Calculated properties

rhombohedral Cs2CuNi3F12 [R-3m]; r²SCAN+U; volume: 14.6 Å³/atom
tetragonal Co2WGa [P4/mmm]; DFT (r2SCAN); volume: 12.5 Å³/atom
Pb6Se5S [C2/m]; r²SCAN+rVV10; volume: 28.5 Å³/atom
rhombohedral RbBe2PuF8 [R32]; DFT (r2SCAN); volume: 15.1 Å³/atom
rhombohedral Sc2CrAl3 [R-3m]; DFT (r2SCAN); volume: 17.9 Å³/atom
monoclinic Y2SiSe [C2/c]; DFT (r2SCAN); volume: 24.8 Å³/atom
Rb2SbB3O8 [P21/c]; DFT (r2SCAN); volume: 13.4 Å³/atom [measured: volume 13.16 Å³/atom (293 K, diffraction)]
Y2FeAl4Ge2 [I4/mmm]; DFT (r2SCAN); volume: 18.6 Å³/atom
tetragonal CeCoSb2 [P4/nmm]; DFT (r2SCAN); volume: 23.4 Å³/atom
triclinic Na2Cu5Si4O14 [P-1]; r²SCAN+U; volume: 11.8 Å³/atom
orthorhombic Y2Rh3Sn5 [Cmc2_1]; DFT (r2SCAN); volume: 21.0 Å³/atom [measured: volume 20.57 Å³/atom (diffraction)]
rhombohedral Cs4MnBr6 [R-3c]; r²SCAN+U+rVV10; volume: 39.4 Å³/atom
orthorhombic KCuBr2 [Cmcm]; r²SCAN+rVV10; volume: 27.4 Å³/atom
tetragonal TiRhCu [I4mm]; DFT (r2SCAN); volume: 13.8 Å³/atom
monoclinic CuCoMnTe3 [P2_1/m]; r²SCAN+rVV10; volume: 23.7 Å³/atom
monoclinic Li4MnPtO6 [C2]; r²SCAN+U; volume: 8.7 Å³/atom
monoclinic K2PbCeBr8 [P2/m]; r²SCAN+rVV10; volume: 37.6 Å³/atom
trigonal CsTlHfCl6 [P-31c]; r²SCAN+rVV10; volume: 35.0 Å³/atom
HoNiIn [P-62m]; DFT (r2SCAN); volume: 19.6 Å³/atom
tetragonal ScRu2Sn [P4/mmm]; DFT (r2SCAN); volume: 16.4 Å³/atom
tetragonal Sr5Sn3F [I4/mcm]; DFT (r2SCAN); volume: 32.9 Å³/atom
rhombohedral Ni3Zn2As [R-3m]; DFT (r2SCAN); volume: 12.6 Å³/atom
monoclinic NH4C2HO4 [P2_1/c]; r²SCAN+rVV10; volume: 8.7 Å³/atom
monoclinic Sc4Nb2Ge3C3 [C2/c]; DFT (r2SCAN); volume: 15.7 Å³/atom
Ti5Rh6Au [Immm]; DFT (r2SCAN); volume: 14.8 Å³/atom
triclinic Tl2AsHS4 [P1]; r²SCAN+rVV10; volume: 23.9 Å³/atom
Cs2CeHo2Se6 [C2/m]; r²SCAN+rVV10; volume: 34.4 Å³/atom
FeP4O12 [P21]; r²SCAN+U; volume: 14.5 Å³/atom
orthorhombic SrPd2AsH [Cmcm]; DFT (r2SCAN); volume: 16.7 Å³/atom
triclinic ZnNbF6 [P-1]; DFT (r2SCAN); volume: 13.7 Å³/atom
cubic Rb2AgGdCl6 [Fm-3m]; r²SCAN+rVV10; volume: 29.8 Å³/atom
K3Na2SnBi3 [Ibca]; r²SCAN+rVV10; volume: 35.8 Å³/atom